1. (001) cotunnite-type thorium disulphide surface, slab thickness = 4.3 Å: HSE03 E_vac − E_VBM 7.3 eV
2. (110) CoRuAl2 surface (space group P4/mmm), slab thickness = 10.3 Å: r²SCAN γ_surf 2.4 J/m^2
3. (100) PdNiGeSi surface (space group Pmn21), slab thickness = 10.3 Å: GGA-PBEsol ⟨dNN⟩ 2.331 Å, film thickness t from the outermost nuclear positions 8.692 Å, closest atom–atom distance 2.272 Å
4. AuTl2 (space group I4/mcm): GGA-PBE unit-cell parameter a 7.453 Å, cell length c 5.723 Å, mass density 12.66 g/cm³, ⟨dNN⟩ 3.061 Å, closest atom–atom distance 2.862 Å [measured: a = 7.26, c = 5.6 Å (diffraction)]
5. BaHCl (space group P4/nmm), neutral H vacancy, 24-atom cell: optB88-vdW (remark: doubtful) net spin magnetic moment per cell 0.000 μB, largest local spin magnetic moment μ_spin 0.000 μB
6. SrGaAl2Si (space group P-3m1): GGA-PBE DOS within ~0.4 eV of EF 0.320 states/eV per atom
7. CsRbTl2Bi4O8 (space group C2): GGA-PBE calculated band-gap energy 2.2 eV
8. H2CdO2 (space group P-3m1), sheet, 2 layers: HSE06@PBE calculated direct gap Eg,dir 3.621 eV
9. Al3NP2 (space group C222): GGA-PBEsol unit-cell parameter a 5.096 Å, b-axis lattice constant 15.16 Å, cell length c 5.106 Å
10. ordered AlAs0.25P0.75 (space group P-43m): GGA-PBEsol hole effective mass (harmonic mean over directions) 0.310 m_e, modulus of rigidity (Hill average) 43.86 GPa, E_VRH 111.9 GPa, largest normal-mode wavenumber at the simulation cell's Brillouin-zone center 423.8 1/cm, ΔH_mix relative to AlAs (F-43m) and AlP (F-43m) 5.158 meV atom⁻¹, Voigt-Reuss-Hill Poisson ratio ν_VRH 0.276
11. GaAlNAs (space group P3m1), (11-20) surface, 5.3 Å film: PET-OMat-S (machine-learned potential) γ_surf 0.3 J/m^2
12. (100) ordered Hf0.5Ti0.5Si surface (space group Pmn21), slab thickness = 7.4 Å: revPBE (remark: doubtful: it includes the strain energy of another functional's geometry) γ_surf 1.8 J/m^2